Computed values

MACE-MPA-0 (machine-learned potential) predicts that Mg7In [P-6m2] has a volume of 23 Å3/atom.
r²SCAN gives Sr3Mg2Ag2Bi4 [No. 164] (-1.2% biaxial strain in the (0001) plane) a volume of 31 Å3/atom.
PBEsol predicts that W2Mn4GeSi [P4/mmm] has a volume of 12 Å3/atom.
r²SCAN+SOC predicts that Nb6CuAsP [No. 174] (+1.2% biaxial strain in the (0001) plane) has a volume of 17 Å3/atom.
OFR2 predicts that AuCu7 [No. 225] has a volume of 12 Å3/atom.
PBEsol predicts that K8AgAuBr6 [No. 71] has a volume of 36 Å3/atom.
PBEsol predicts that CoAu2CuGe2 [No. 71] has a volume of 15 Å3/atom.
MACE-MPA-0 (machine-learned potential) predicts that CsNiF3 [No. 221] (remark: not the ground state) has a volume of 15 Å3/atom. When CsNiF3 (P63/mmc) is measured, the volume is 17.60 Å³/atom (diffraction).
AM05 gives Sr2SnGeP4 [No. 82] a volume of 26 Å3/atom.
HSE06 gives BeHg3S4 [P-43m] a volume of 22 Å3/atom.
PBEsol predicts that La2OsRhSi4 [Amm2] has a volume of 19 Å3/atom.
r²SCAN predicts that Mo3C [No. 62] has a volume of 13 Å3/atom.